Computed values

* Ti$_3$TaGa$_2$N$_2$ (No. 156): HSE computed band gap 0.0 eV
* ordered BeS$_{0.8}$Te$_{0.2}$ (No. 119): GGA-PBEsol computed band gap 1.3 eV
* Al$_6$P$_5$As (No. 21), uniaxial strain ∥ [010]: +2.4%: DD-r2SCANH computed band gap 2.3 eV
* TiNbRuAl5 (P4/mmm): HISS computed band gap 0.0 eV
* Ta$_2$CrMn$_2$Co (No. 12): HSE computed band gap 0.0 eV
* K$_5$InO$_4$ (No. 10): M06-2X computed band gap 2.4 eV
* YRu$_2$P$_2$ (No. 139): BEEF-vdW computed band gap 0.0 eV
* Zr$_8$Fe$_3$Ni (No. 89): optB88-vdW computed band gap 0.0 eV
* Ta2Al3Sn (Fmmm): optB88-vdW computed band gap 0.0 eV
* Pt$_3$Se$_4$S$_4$ (No. 146): M11-L computed band gap 0.0 eV
* Mg$_2$ZnN$_2$ (No. 139), pressure: 4 GPa: HSE computed band gap 1.2 eV
* YCu$_5$Te (No. 123), with the lattice vectors of YPd$_5$Te: WC computed band gap 0.0 eV
* chalcopyrite LiInSe$_2$ (No. 122): DFT-LDA computed band gap 1.6 eV; vs measured: LiInSe2 (Pna21): band gap 2.83 eV (300 K, UV-vis-NIR transmission)
* Li$_6$S$_2$Se (No. 139): MN12-SX computed band gap 4.0 eV
* Cu$_2$NiSiO$_4$ (No. 10): PBEsol+U computed band gap 1.5 eV
* RbLiMg3O4 (Cm), on the lattice of RbLiCd3O4: HSE12s computed band gap 4.3 eV
* B2 RuAl (Pm-3m), +1.5% shear strain between [001] and [110]: HSE computed band gap 0.0 eV; vs measured: unstrained RuAl (Pm-3m): band gap 0 eV (metallic, no gap)
* HfTi3CN (Amm2): HSE computed band gap 0.0 eV
* Cd$_2$Zn$_2$SeTe$_3$ (No. 156): sX-LDA computed band gap 0.8 eV
* InHI (No. 71): HSE computed band gap 1.9 eV
* Sc$_6$Sn$_2$C (No. 225): HSE computed band gap 0.0 eV
* BeZnSe$_2$ (No. 115): LDA+SOC computed band gap 2.0 eV
* Ag$_2$CdSnS$_4$ (No. 6), uniaxial strain ∥ [100]: +4.5%: GGA-PBEsol computed band gap 0.0 eV
* HfTi$_2$GeO$_8$ (No. 44), with the lattice vectors of HfSn$_2$GeO$_8$: LAK computed band gap 1.8 eV